tetragonal ordered SrTe0.5Se0.5 (P4/mmm) | PET-OMAD-S (machine-learned potential) | Hill-averaged shear modulus GH 22.92 GPa | Young's modulus E in the Hill approximation 56.69 GPa | excess enthalpy over a mechanical mixture of Fm-3m SrTe and Fm-3m SrSe 37.87 meV per atom | Hill-averaged Poisson ratio 0.236 | longitudinal sound velocity vl (polycrystalline) 3.723 km s⁻¹ | polycrystalline transverse sound velocity 2.187 km s⁻¹
tetragonal PbGeSi14 (P-42m), neutral interstitial Si (Si_i), 32-atom cell, μi = μi(pure element) | PET-OMat-S (machine-learned potential) | energy of formation 2.75 eV
hexagonal PtRu (P-6m2) | DFT (LDA) | density of states N(E) averaged over approximately EF ± 0.4 eV 1.411 states/eV per atom
orthorhombic ordered Hf0.25Zr0.25Ti0.5O2 (C222), neutral O vacancy (V_O) (next to 2 Ti and 1 Zr), 36-atom cell, μi = μi(pure element) | DFT (PBEsol) | energy of formation 5.18 eV
BiSbSe3, neutral Bi vacancy in a sheet, 20-atom cell | DFT (PBE) | thickness d from the bottommost to the topmost atom 6.959 Å | mean outward displacement of first-shell atoms from the defect site 0.052 Å | maximum host-atom displacement Δr_max 0.269 Å
Al2PAs (R3m) | TPSS | mh* (harmonic average over directions) 0.293 m_e
beta-HgS (F-43m), (110) surface, 8.3 Å film | PET-OMAD-S+D3(BJ) (machine-learned potential) | E_surf 0.44 J/m^2
tetragonal NiPtFeTa (P4mm) | DFT (r2SCAN) | density of states N(E) averaged over approximately EF ± 0.4 eV 0.831 states/eV per atom | spin polarization near the Fermi level -40.96 % | highest spin moment of any atom 3.217 μ_B
trigonal ordered Si0.5Ge0.5 (P3m1) | PBE+rVV10L (remark: doubtful: it includes the strain energy of another functional's geometry) | heat of formation 0.03 eV/atom
triclinic ordered Ge0.4Si0.6 (P-1), neutral interstitial Cu atom (Cu_i), 30-site supercell, μ_Ge at the Ge-rich limit | SevenNet-0 (machine-learned potential) | energy of formation 0.72 eV
tetragonal scheelite VBiO4 (001), 8.7 Å slab | DFT (PBEsol) | mean distance to the closest neighbouring atom 1.823 Å | z_max − z_min of the slab's atomic positions 7.492 Å | separation of the closest pair of atoms 1.671 Å
rhombohedral NiCo (R-3m) | DFT (PBEsol) | density of states N(E) averaged over approximately EF ± 0.2 eV 1.086 states/eV per atom | average Fermi velocity 3.409 10⁵ m/s | spin polarization near the Fermi level -71.46 % | highest spin moment of any atom 1.599 μ_B; vs observed: NiCo (alloy, Fm-3m): ordered moment = 1.8 μB (for Co, neutron diffuse scattering)
Sn3GeHfSiN8 (Pm) | DFT (PBEsol) | electron effective mass m* 0.23 m_e
orthorhombic SnPbTe2 (Cmmm), -1% biaxial epitaxial strain on (110), i.e. {100} referred to the cubic parent cell | DFT (r2SCAN) | calculated energy gap between occupied and unoccupied states 0.000 eV
ZrTi7N4 (Amm2), neutral N vacancy (site 1 of 3), 24-atom cell, from the pure elements | PBEsol+SOC (remark: doubtful: it includes the strain energy of another functional's geometry) | energy of formation 4.71 eV
tetragonal ordered AlSb0.5As0.5 (P-4m2), neutral Sb on the As site (Sb_As), 32-atom cell, μi = μi(pure element) | SevenNet-0+D3(BJ) (machine-learned potential) | energy of formation 0.67 eV
trigonal NbZr2N3 (P-3m1), N-site C (C_N) (next to 6 Zr), on 1 of 12 sublattice sites | DFT (PBE) | a-axis lattice constant 3.215 Å | lattice constant c 7.858 Å | doped-site bond distance d_avg, averaged over the 6 nearest neighbours 2.286 Å | ΔV_atom/V_atom 0.624 %
trigonal Au3RbSe2 (P-3m1), Se-site Bi (Bi_Se), on 1 of 12 sublattice sites | DFT (PBE) (remark: doubtful) | substitution energy E_sub 1.80 eV
rhombohedral Zr3Ge3N8 (R3) | PBE0@PBE | calculated widest gap in the density of states around EF 2.946 eV | calculated energy gap between occupied and unoccupied states 2.946 eV
monoclinic ordered BiSbS1.5Te1.5 (Cm), nanosheet, 1-layer-thick film | PBE+D3(BJ) | ionization potential 5.40 eV
KAsF6 (R-3), (11-20) surface, 11.1 Å film | HSE06@PBE | calculated Eg (direct) 7.986 eV
GaP | GFN1-xTB (tight binding) | Hill-averaged Poisson ratio 0.288 | longitudinal sound velocity vl (polycrystalline) 5.567 km s⁻¹ | polycrystalline transverse sound velocity 3.035 km s⁻¹ | θD from elastic constants 356.7 K; vs observed: Poisson's ratio = 0.244 (isotropic average of measured elastic constants), longitudinal speed of sound = 6.33 km/s, transverse speed of sound = 3.75 km/s, Debye temperature = 446 K (sphalerite)
rutile GeO2 (P42/mnm), O-site P (P_O), on 1 of 16 sublattice sites | DFT (PBEsol) | substitution energy E_sub 6.90 eV
wolframite-type MgWO4 (P2/c), (010) surface, 11.5 Å film | DFT (PBEsol) | conduction band minimum below the vacuum level 3.67 eV
trigonal NiRu2 (11-20) (P-3m1), 6.6 Å slab | DFT (PBEsol) | work function 4.58 eV
cubic TlNa (001) (Fd-3m), 5.8 Å slab | DFT (PBE) | E_surf 0.37 J/m^2
monoclinic WNbS2Te2 (Cm) | r2SCAN+D3(BJ) | heat of formation -0.68 eV/atom
RbC2N3, film, in (100) orientation,, ca. 9 Å thick, outermost nitrogen exchanged for arsenic | DFT (PBEsol) | calculated Eg (direct) 2.336 eV
rhombohedral BiSbI6 (R3), nanosheet, thickness of 2 layers | PBE+D3 | ionization potential 6.13 eV
WP2 (Cmc21), (010) surface, 16.7 Å film | DFT (PBEsol) | mean distance to the closest neighbouring atom 2.275 Å | z_max − z_min of the slab's atomic positions 15.74 Å | separation of the closest pair of atoms 2.150 Å
tetragonal TaHf4C5 (I4/m), neutral C vacancy (V_C) (next to 4 Hf and 2 Ta), 30-atom supercell | DFT (PBEsol) | density of states N(E) averaged over approximately EF ± 0.4 eV 0.189 states/eV per atom
Li4Au2SiSn (R3m), neutral Au vacancy (11-fold site), 32-atom cell | DFT (PBEsol) | density of states N(E) averaged over approximately EF ± 0.4 eV 0.266 states/eV per atom